Calculations on Ag<sub>2</sub>B in P6<sub>3</sub>/mmc with rMS-RPBEl yield a mean atomic volume of 14.1 Å3/atom.
Calculations on CsLi2Br3 in P-4m2 with MS0 yield a mean atomic volume of 30.0 Å3/atom.
Calculations on Mg<sub>3</sub>BN<sub>3</sub> in P4/mmm (uniaxial strain ε = -1% along [001]) with DFT (r2SCAN) yield a mean atomic volume of 10.5 Å3/atom. In experiments on unstrained Mg3BN3 (P63/mmc), the volume is 12.46 Å³/atom (diffraction).
With BEEF-vdW, we obtain for Ga5N2As2Sb in R3m a mean atomic volume of 20.2 Å3/atom.